Calculated properties

At the HSE06+D3 level, perovskite MnRbF3 shows a lattice constant a of 4.221 Å. Experimentally, it has a = 4.25 Å (cubic, X-ray diffraction).
According to vdW-DF-cx, CdI2-type GeI2 [P-3m1] has a lattice constant a of 4.199 Å and a cell length c of 6.841 Å. As measured, GeI2 (P-3m1) has a = 4.245 Å (CdI2 type).
At the B3LYP level, NiPS3 [C2/m] (remark: it relaxed far from the starting structure) shows a lattice constant a of 5.956 Å, a b of 10.316 Å, a cell length c of 11.371 Å and a β of 99.82 degrees. Measurements on it find a = 5.81 Å (on the paper's own axes).
At the revPBE+D3 level, cubic Laves phase Rh2Y shows a lattice constant a of 7.434 Å. Experimentally, it has a = 7.488 Å (diffraction).
According to r2SCAN+D3, Heusler SnZrPd2 has a lattice constant a of 6.557 Å. Measurements on it find a = 6.561 Å (cubic MnCu2Al-type full Heusler, 300 K, powder XRD).
At the vdW-DF-cx level, orthorhombic In2SrO4 [No. 62] shows a lattice constant a of 9.823 Å, a b of 3.283 Å and a cell length c of 11.521 Å. Experiment gives In2SrO4 (Pnma) a = 9.809, b = 3.265, c = 11.449 Å (diffraction, on the paper's own axes).
At the PBE+D3 level, rock-salt CaTe [Fm-3m] shows a lattice constant a of 6.291 Å. Experiment gives it a = 6.35 Å (NaCl type, 298 K).
At the r2SCAN level, NaIn(TeO3)2 [Pbca] shows a lattice constant a of 8.309 Å, a b of 13.621 Å and a cell length c of 10.650 Å. Measurements on NaIn(TeO3)2 (Pbca) find a = 8.265, b = 13.568, c = 10.673 Å (298 K, diffraction, on the paper's own axes).